DFT results

Compound & Symmetry & Case & Method & Volume per atom [Å³/atom] & measured \\
\hline
K$_{2}$PtTe$_{2}$ & Immm & - & r²SCAN & 32.6 & - \\
CsNb$_{6}$Te$_{8}$ & P$\bar{3}$ & - & r2SCAN+rVV10 & 25.3 & - \\
Hf6Zr3O & Cmc21 & - & r²SCAN & 20.7 & - \\
Sc$_{8}$WIn$_{23}$ & P4/mmm & - & r²SCAN & 22.2 & - \\
CuRuO$_{4}$ & Pnc2 & - & r2SCAN+rVV10 & 9.9 & - \\
beta-disodium diuranate & - & - & r²SCAN & 14.6 & - \\
Pd6Ag5Sb & Immm & - & r²SCAN & 16.4 & - \\
BaGa2SiSe6 & P1 & - & r2SCAN+rVV10 & 26.2 & - \\
LiNi$_{2}$Cu$_{3}$ & R$\bar{3}$m & - & r2SCAN+rVV10 & 10.9 & - \\
CaMgS$_{2}$ & R$\bar{3}$m & - & r2SCAN+rVV10 & 20.1 & - \\
SrLaGa3 & Cmcm & - & r2SCAN+rVV10 & 26.3 & - \\
NaCHN4·H2O & Pmma & - & r2SCAN+rVV10 & 10.0 & volume = 10.64 Å³/atom (diffraction) \\
YW7S16 & R3m & - & HSE06+D3 & 17.5 & - \\
Cr$_{3}$Al$_{2}$B$_{4}$ & Immm & - & r²SCAN & 9.3 & - \\
Sc$_{4}$NiTe & Pnma & - & r²SCAN & 21.1 & - \\
ordered MoTe$_{1.5}$Se$_{0.5}$ & P2$_{1}$/m & - & r2SCAN+rVV10 & 24.5 & - \\
Ca$_{8}$La$_{8}$Mn$_{7}$Fe$_{8}$TiO$_{48}$ & P1 & - & r2SCAN+U & 11.4 & - \\
silver lead diphosphate & P$\bar{1}$ & - & HSE & 14.7 & volume = 14.17 Å³/atom (diffraction) \\
LuScO$_{2}$ & R$\bar{3}$m & - & r²SCAN & 15.9 & - \\
Pt$_{5}$Si$_{2}$ & C2/c & - & r²SCAN & 15.1 & - \\
BaPd$_{2}$In$_{5}$ & Immm & - & r²SCAN & 24.5 & - \\
CaPb$_{7}$Al$_{16}$Te$_{32}$ & I422 & - & HSEsol & 30.9 & - \\
MgPd4Si2 & P42/mnm & no spin & r²SCAN & 15.7 & - \\
Ruddlesden-Popper SrLa$_{2}$Al$_{2}$O$_{7}$ & I4/mmm & - & r²SCAN & 12.1 & - \\